Calculated properties

Within PET-OMat-S (machine-learned potential), Ti3Zn (space group Pm-3m) is found to have a cell volume per atom of 16.2 Å³/atom.

CdSb (space group Pbca) was studied in PBE, where its cell volume per atom equals 30.3 Å³/atom. Measurements on CdSb (Pbca) find a volume of 28.46 Å³/atom (diffraction).

B1 lead(II) telluride was studied in PBE, where its cell volume per atom equals 35.2 Å³/atom. When PbTe (Fm-3m) is measured, the volume is 29.18 Å³/atom (diffraction).

Sc3CdB (space group Pm-3m) (under an applied pressure of 6 GPa) was studied in r²SCAN+rVV10, where its cell volume per atom equals 19.3 Å³/atom.

Within PET-OMat-S (machine-learned potential), KH2N (space group I-4) (under an applied pressure of 2 GPa) is found to have a cell volume per atom of 16.5 Å³/atom. As measured, KH2N (P21/m) at ambient pressure has a volume of 13.86 Å³/atom (diffraction).

1H-CaAlSi was studied in MACE-MPA-0 (machine-learned potential), where its cell volume per atom equals 22.4 Å³/atom.

Hf2WMo2C5 (space group R-3m) ((0001) biaxial strain, ε = -1%) was studied in PBEsol, where its cell volume per atom equals 10.8 Å³/atom.

Within SevenNet-0 (machine-learned potential), LuMn4Al8 (space group I4/mmm) is found to have a cell volume per atom of 15.0 Å³/atom.

Nb6AlSb (space group Pm-3) was studied in PBEsol, where its cell volume per atom equals 17.5 Å³/atom.

PdAuAg6 (space group P4/mmm) (-3% strain applied along the [001] axis) was studied in PBEsol, where its cell volume per atom equals 16.3 Å³/atom.

silver niobium oxide (space group R3c) was studied in PET-OMat-S+D3(BJ) (machine-learned potential), where its cell volume per atom equals 12.5 Å³/atom. Experimentally, AgNbO3 (Pbcm) has a volume of 12.15 Å³/atom (292 K, diffraction).

GeHf2C2Sn (space group P3m1) was studied in PBE, where its cell volume per atom equals 19.0 Å³/atom.

Within rigid-ion Morse (force field), TiGeO4 (space group Pmmm) (+2% strain applied along the [100] axis) is found to have a cell volume per atom of 10.0 Å³/atom.

Within MACE-MPA-0+D3(BJ) (machine-learned potential), ordered In0.25Ga0.75Te (space group P3m1) (-1% strain applied along the [1-100] axis) is found to have a cell volume per atom of 30.2 Å³/atom.

Within PBE, HfSn3O8 (space group P2) is found to have a cell volume per atom of 12.4 Å³/atom.

RuCo2NiSi8 (space group C2/m) ((100) biaxial strain, ε = +2%) was studied in GFN1-xTB (tight binding), where its cell volume per atom equals 14.8 Å³/atom.

Within r2SCAN, SnGe (space group P3m1) is found to have a cell volume per atom of 29.0 Å³/atom.

FeCo2Ni (space group P4mm) was studied in EAM (force field), where its cell volume per atom equals 11.2 Å³/atom.

ordered Hf0.5Zr0.5O2 (space group P-4m2) was studied in PBEsol, where its cell volume per atom equals 11.0 Å³/atom.

Ag3LiS2 (space group Ibam) (+1.5% strain applied along the [100] axis) was studied in CHGNet 0.3.0 (machine-learned potential) (remark: doubtful: it relaxed to a cell whose proportions differ from the given one's by over 8%), where its cell volume per atom equals 21.8 Å³/atom.

Within PBEsol, HfZr2S6 (space group I4/mmm) is found to have a cell volume per atom of 19.6 Å³/atom.

Ta2NbN3 (space group Imm2) (-1.5% strain applied along the [010] axis) was studied in PET-MAD-S 1.6 (machine-learned potential), where its cell volume per atom equals 10.7 Å³/atom.

ScNbS4 (space group P2/m) was studied in PBE+D3(BJ), where its cell volume per atom equals 19.8 Å³/atom.

Within LAK, LiPdAl2 (space group Fm-3m) is found to have a cell volume per atom of 14.2 Å³/atom. As measured, it has a volume of 13.81 Å³/atom (diffraction).